{"compound": "RhAcSi3", "space_group": "C2/m", "system": "(11-2) surface plane", "method": "DFT (r2SCAN)", "surface energy γ [J/m²]": 1.10}
{"compound": "TiHfCa2O6", "space_group": "R-3", "method": "hybrid DFT (HSE06)", "calculated bandgap energy [eV]": 5.32}
{"compound": "PmTa26C27", "space_group": "P-3m1", "method": "DFT (r2SCAN)", "density [g/cm³]": 14.08, "formation energy ΔE_cp relative to the most competing phases [meV per atom]": 28, "total DOS at the Fermi energy [per eV per atom]": 0.29}
{"compound": "Fr2CaAt4", "space_group": "I4/mmm", "method": "hybrid DFT (HSE06)", "calculated bandgap energy [eV]": 3.67}
{"compound": "indium monotelluride", "space_group": "P63/mmc", "method": "r2SCAN+rVV10", "volume [A^3/atom]": 35.9, "measured": "InTe (Fm-3m): volume 29.22 Å³/atom (diffraction)"}
{"compound": "Sn8Cu9", "space_group": "Fmm2", "method": "DFT (r2SCAN)", "bulk modulus K [GPa]": 93}
{"compound": "Nb8LaO14", "space_group": "Pbam", "method": "DFT (r2SCAN)", "bulk modulus K [GPa]": 202}
{"compound": "h-BN-type magnesium oxide", "method": "hybrid DFT (HSE06)", "calculated E_g (direct) [eV]": 5.04, "measured": "MgO (rock-salt, Fm-3m): band gap 8.0 eV (approximate value)"}